Simulation summary

Within PBEsol+SOC, K2PuCl6 [P-3m1] (remark: doubtful: the gap is so narrow that the bands may be inverted) is found to have an electron effective mass of 5.09 m₀.
Within optB86b-vdW, TiZrCN [P4mm] is found to have a reflectance at 589 nm of 34.39 %, a RI at 589 nm of 2.496, an optical extinction coefficient at a wavelength of 589 nm of 1.730, a RI at 193 nm of 2.000 and an optical extinction coefficient at a wavelength of 193 nm of 1.966.
Y2FeAu [P4/mmm] (-1.5% equibiaxial strain in (001)) was studied in HSE06, where its spin polarization ratio near the Fermi energy equals 8.23 %.
Within TASK, 1T-TiTe2 [P-3m1] (uniaxial [11-20] strain of +1%) is found to have a N(E) within ~0.2 eV of EF of 0.357 states/eV per atom and a mean Fermi velocity ⟨vF⟩ of 3.890 10⁵ m/s.
Within PBEsol, TaPt6Ga [Cmmm] is found to have a N(E) within ~0.4 eV of EF of 0.342 states/eV per atom and a ΔE relative to the P4/mmm configuration of 22.81 meV/atom.
YbFe2Ge2 [I4/mmm] (ferromagnetic (001) sheets with alternating magnetization) was studied in r2SCAN (remark: doubtful), where its length of lattice vector c equals 10.97 Å. Experimentally, YbFe2Ge2 (I4/mmm) has a = 3.936, c = 10.455 Å (powder XRD).
Within PBE0, MgAlInGeO6 [R3] is found to have a theoretical band gap of 5.7 eV.
Within rVV10, PuRh2Si2 [I4/mmm] (+2% equibiaxial strain in (100)) (remark: not the ground state) is found to have a net magnetization of 1.1 μB per atom.
Co2PtNi2Al5 [I4mm] was studied in MACE-MPA-0 (machine-learned potential), where its modulus of rigidity (Hill average) equals 69.26 GPa, its Hill-averaged Young's modulus equals 184.0 GPa, its largest normal-mode wavenumber at the simulation cell's Brillouin-zone center equals 345.7 1/cm, its energy measured from that of the P4mm ordering with an unlike-pair fraction of 9% equals 12.10 meV/atom, its Poisson's ratio (Hill) equals 0.328 and its vL (polycrystal) equals 5.973 km s⁻¹.
Ba3Be3As2PH3 [R3] (+0.8% equibiaxial strain in (10-10)) was studied in r2SCAN (remark: doubtful: two programs disagree under PBEsol), where its hole effective mass (harmonic mean over directions) equals 0.968 m₀.
Within HSEsol, BaAu3Cu2 [P6/mmm] (same cell size and shape as BaPt3Cu2) is found to have a theoretical band gap of 0.0 eV.
Within PBEsol, CuAgCdSiSe2Te2 [P1] (same cell size and shape as CuAgCdGeSe2Te2) is found to have a theoretical band gap of 0.2 eV.
WTiIr2O8 [Cmm2] was studied in LDA, where its average volume per atom equals 11 Å³/atom.
LaCe2Fe3Ge9 [Fmm2] (+1% equibiaxial strain in (001)) was studied in PBEsol, where its average volume per atom equals 18 Å³/atom.
Within PBEsol, Te2SeSO8 [Cm] (uniaxial [010] strain of +0.5%) (remark: doubtful) is found to have a hole effective mass (harmonic mean over directions) of 2.737 m₀.
Within HSE06, CdHgSSe [Pmm2] is found to have a theoretical band gap of 0.9 eV.
Zn3Cd3S5Se [P1] was studied in HSE06, where its theoretical band gap equals 2.5 eV.
TaCo3Si5 [I-4m2] was studied in SCAN+rVV10, where its formation enthalpy equals -0.4 eV per atom.
BaYCu2Si2 [P-3m1] (on the lattice of BaYCu2Ge2) was studied in HSE06, where its N(E) within ~0.2 eV of EF equals 0.346 states/eV per atom.
CsNa2AsSe4 [I-42m] was studied in r2SCAN, where its average volume per atom equals 32 Å³/atom.
C6H4Br2O2Se [Pc] (at 2 GPa) was studied in rVV10 (remark: doubtful: two programs disagree under rVV10), where its hole effective mass (harmonic mean over directions) equals 4.119 m₀.
Within PBEsol, Gd2Au2In [P4/mbm] is found to have a bulk modulus B0 of 86 GPa.
MnZn4Sn [R3m] was studied in r2SCAN (remark: doubtful), where its average volume per atom equals 16 Å³/atom.
Within LDA+SOC, Fe2CoNi [I4/mmm] is found to have a net magnetization of 1.5 μB per atom.